Calculated properties

Compound & Symmetry & Method & Cell volume per atom [Å^3/atom] & measured \\
\hline
Sn$_{2}$TeSe & Pmc2$_{1}$, orthorhombic & r2SCAN+rVV10 & 29.9 & - \\
IrPd$_{2}$PtCu$_{4}$As & Amm2, orthorhombic & r2SCAN+rVV10 & 13.7 & - \\
ScCu7As & P4/nmm & r²SCAN & 13.0 & - \\
Rb$_{4}$Na$_{2}$PdGe$_{2}$S$_{8}$ & P$\bar{1}$, triclinic & rev-vdW-DF2 & 27.1 & - \\
Li$_{5}$Mg$_{2}$Bi$_{2}$Sb & R3m, rhombohedral & HSE06+D3 & 19.0 & - \\
Ba$_{2}$CdTaO$_{6}$ & Fm$\bar{3}$m, cubic & r2SCAN+D3 & 14.6 & - \\
Ti2Nb2Zn & I4/mmm & r²SCAN & 16.8 & - \\
LaRh$_{3}$O$_{6}$ & Pnma, orthorhombic & r²SCAN & 11.8 & - \\
In$_{4}$SeS$_{3}$ & P6$_{3}$/mmc, hexagonal & r2SCAN+rVV10 & 27.3 & - \\
ZnHf$_{2}$S$_{4}$ & P$\bar{4}$m2, tetragonal & r²SCAN & 20.1 & - \\
Li$_{4}$Ag$_{2}$PoTe$_{2}$ & P$\bar{3}$m1, trigonal & r2SCAN+D4 & 23.9 & - \\
ScGeAsTe$_{4}$ & Pnma, orthorhombic & r²SCAN & 31.0 & - \\
Sc11Rh4Al9 & Cmmm & r²SCAN & 18.7 & - \\
LiIn4Se5 & I4/m & r²SCAN & 23.7 & - \\
PbFe$_{2}$O$_{4}$ & Ama2, orthorhombic & r2SCAN+U & 15.6 & - \\
WSi$_{12}$P$_{6}$ & R$\bar{3}$, rhombohedral & r²SCAN & 19.7 & - \\
Nd2WO6 & C2/c & r2SCAN+U & 14.0 & volume = 13.86 Å³/atom (diffraction) \\
CuVF6 & P-1 & r²SCAN & 12.1 & - \\
LaTl2 & P63/mmc & GGA-PBEsol & 28.5 & - \\
Na$_{3}$(CN$_{2}$)(N$_{3}$) & Cm, monoclinic & r²SCAN & 13.8 & - \\
ScSe & P63/mmc & r²SCAN & 20.7 & ScSe (Fm-3m): volume = 20.09 Å³/atom (diffraction) \\
Ag$_{2}$HgGeS$_{4}$ & I$\bar{4}$2m, tetragonal & r²SCAN & 23.1 & - \\
WMo$_{3}$Se$_{8}$ & P6$_{3}$/mmc, hexagonal & HSE06+D3 & 18.9 & - \\
Ga3Al5O12 & P1 & HSE & 9.7 & - \\
ZnAlNOF$_{6}$ & P3, trigonal & r2SCAN+D3 & 13.0 & - \\
Nb$_{3}$WTe$_{7}$Se & R3m, rhombohedral & optB86b-vdW & 25.5 & - \\
Ni3Sn-type Ti$_{3}$In & - & GGA-PBEsol & 17.5 & - \\
Ge$_{3}$SiO$_{8}$ & Pmmm, orthorhombic & r²SCAN & 8.9 & - \\
stannite Cu$_{2}$CdSiTe$_{4}$ & - & HSE06+D3 & 26.8 & - \\
LaAg4Zn4In4 & I4/mcm & r²SCAN & 20.1 & - \\
MgPd5S & P4/mmm & r²SCAN & 15.2 & - \\
Fe$_{3}$Pd$_{2}$ & I4/mmm, tetragonal & r²SCAN & 13.4 & - \\